crystal, symmetry, system, method, remark, result, experiment
PdNi3Ge4, Pm, -1.6% uniaxial strain along [100], DFT (PBE), -, calculated band gap 0.00 eV, -
Mo2W2S5Se3, -, "isolated sheet, uniaxially strained in-plane by +3.6%, normal to a shortest lattice vector, remaining dimensions unchanged", DFT (PBEsol), doubtful, ionization potential 5.33 eV, -
Al3Co4Si, "R3, no. 146", "(0001) biaxial strain, ε∥ = +1.6%, ε⊥ = 0", DFT (PBEsol), -, net moment 0.08 μB per atom, -
In2YN3, "P-3m1, no. 164", -, PET-OMat-S (machine-learned potential), -, shear modulus (Hill average) 84.54 GPa; Young's modulus (Hill average) 215.7 GPa; elastic constant C11 302.1 GPa; elastic constant C12 102.8 GPa; elastic constant C13 86.50 GPa; elastic constant C33 287.2 GPa, -
SrZnNF, P4/nmm, -, PBE+D4, -, volume 14.4 Å³ per atom, -
Cu2O, "Pn-3m, no. 224", uniaxial strain ε = -2% along [110], MACE-MPA-0 (machine-learned potential), -, "energy relative to the unstrained cell 0.369 meV/atom; uniaxial stress, positive in tension -0.428 GPa", -
NiCoFe2, "P4/mmm, no. 123", uniaxial strain ε = +0.5% along [001], LAK, -, density of states within about 0.2 eV of the Fermi level 0.890 states/eV per atom; mean Fermi velocity 3.357 10⁵ m/s; spin polarisation near the Fermi level -70.66 %; largest spin moment on one atom 3.040 μB, -
hcp Pd, -, -, optB86b-vdW, -, bulk modulus 186 GPa, "Pd (Fm-3m): bulk modulus 180.8 GPa (298 K, isothermal)"
B3As2Sb, Imm2, on the lattice of B3P2Sb, DFT (PBE), -, bulk modulus 189 GPa, -
Cs3As5O9, P31m, -, SevenNet-l3i5 (machine-learned potential), -, volume 24.3 Å³ per atom, volume 21.95 Å³/atom (diffraction)
CdCrF4, I4/mcm, +4.5% shear strain between [110] and [001], PET-OMat-S (machine-learned potential), -, energy relative to the unstrained cell 2.500 meV/atom; shear stress 1.307 GPa, -
Al3In2PSb4, "R3m, no. 160", lattice fixed to that of In2Ga3PSb4, PW91, doubtful, density of states within about 0.2 eV of the Fermi level 0.037 states/eV per atom, -
Hf3Se5Te, -, "sheet, -2.4% biaxial strain in its plane", PW91, doubtful, work function 5.03 eV, -
WVN2, "Amm2, no. 38", "+3% strain along the [001] axis, no transverse cell relaxation", DFT (PBE), -, density of states within about 0.2 eV of the Fermi level 0.519 states/eV per atom, -
CuRh, "P-6m2, no. 187", -, DFT (PBE), -, density of states at the Fermi level 1.744 states/eV per atom; mean Fermi velocity 2.312 10⁵ m/s; largest spin moment on one atom 0.000 μB, -
HfGeO4, "P-4m2, no. 115", -, DFT (PBE), without LO-TO splitting, top optical phonon 708 cm⁻¹, -
MnNi, "Amm2, no. 38", at p = 10 GPa, rev-vdW-DF2, -, volume 10.4 Å³ per atom, MnNi (P4/mmm) at ambient pressure: volume 11.89 Å³/atom (diffraction)
AlBNAs, "P3m1, no. 156", -, DFT-LDA, -, volume 13.5 Å³ per atom, -
GeSi3O8, "Cmmm, no. 65", -, SevenNet-0+D3(BJ) (machine-learned potential), -, volume 8.3 Å³ per atom, -
Sn2AgPt, "P-3m1, no. 164", -, optB86b-vdW, -, volume 21.8 Å³ per atom, -
GaInSc2O6, "R3, no. 146", "(0001) biaxial strain, ε∥ = -3.6%, ε⊥ = 0", DFT (PBEsol), -, mean distance to the nearest neighbour 1.967 Å; shortest distance from O to its first shell of neighbours 1.913 Å; longest distance from O to its first shell of neighbours 2.232 Å, -
SiWO5, "I4mm, no. 107", -, HSE06@PBE, -, calculated smallest direct gap 3.586 eV, -
rutile ZnF2, -, under biaxial strain of +2.4% in the (001) plane, DFT (PBE), -, lowest optical phonon at the zone centre (negative if imaginary) 84.41 cm⁻¹, -
Ni2GeSi, "Pmn2_1, no. 31", uniaxial strain ε = -0.75% along [001], vdW-DF-cx, -, density of states within about 0.2 eV of the Fermi level 0.280 states/eV per atom, -
SrTiO3, P4mm, -, r2SCAN meta-GGA, -, calculated band gap 2.37 eV, "SrTiO3 (perovskite): band gap 3.2 eV (indirect, approximate)"
Sn2SSe3, "P-3m1, no. 164", uniaxial strain ε = +1% along [1-100], PBE+D3(BJ), -, lattice constant a 3.824 Å; lattice constant c 23.71 Å; density 5.635 g/cm³; mean distance to the nearest neighbour 2.686 Å; shortest distance from Se to its first shell of neighbours 2.715 Å; longest distance from Se to its first shell of neighbours 2.731 Å, -
HgZnSSe, P3m1, -, HSE06+D3(BJ), -, calculated band gap 0.84 eV, -
CoMnB2, "Pmn2_1, no. 31", -, WC, -, net moment 0.49 μB per atom, "Co0.5Mn0.5B (alloy, Pnma): saturation moment per atom 0.4245 μB (VSM)"
Mg2Cd3Te5, R3m, -2% uniaxial strain along [0001], r2SCAN meta-GGA, -, "hole mass (harmonic mean over directions) 0.358 m_e; energy relative to the unstrained cell 2.280 meV/atom; uniaxial stress, positive in tension -0.989 GPa", -
In2B2AlP5, "Cm, no. 8", -, SevenNet-l3i5 (machine-learned potential), -, bulk modulus 86 GPa, -
V4FeCuO12, "P-1, no. 2", uniaxial strain ε = +1% along [100], CHGNet 0.3.0 (machine-learned potential), -, volume 13.5 Å³ per atom, -
Al3Ag2, "P-3m1, no. 164", -, r2SCAN meta-GGA, -, volume 17.6 Å³ per atom, -